How well do first-principles methods describe LaPt3 (Pm-3m)?

Lattice constant a: calculated: PBEsol 4.166 Å; r2SCAN 4.215 Å | lab: 4.074 Å (diffraction)
Volume: calculated: LDA 17.81 Å³/atom; HSE06 18.57 Å³/atom; PET-OMat-S (machine-learned potential) 18.98 Å³/atom; WC 18.26 Å³/atom; PBEsol 18.08 Å³/atom; r2SCAN 18.71 Å³/atom; rSCAN 18.7 Å³/atom; SG4 18 Å³/atom; PBE 19 Å³/atom; OFR2 18.28 Å³/atom; HISS 18.54 Å³/atom; r²SCAN+rVV10 18.43 Å³/atom; PET-OMAD-S (machine-learned potential) 18.7 Å³/atom | lab: 16.91 Å³/atom (diffraction)